Crystal; Symmetry; Case; Theory; Volume [Å³/atom]; experimental value
silicon disulfide; Ibam; at 6 GPa; optB86b-vdW; 19.5; SiS2 (I-42d) at ambient pressure: volume = 21.34 Å³/atom (diffraction)
Cl4 Cs2 Sr1; I4/mmm; -; PBE0; 40.1; -
Nb2C; P-3m1; -; LDA; 13.6; -
Ag1 Al3 P2 Te2; P-4m2; -; r2SCAN; 25.2; -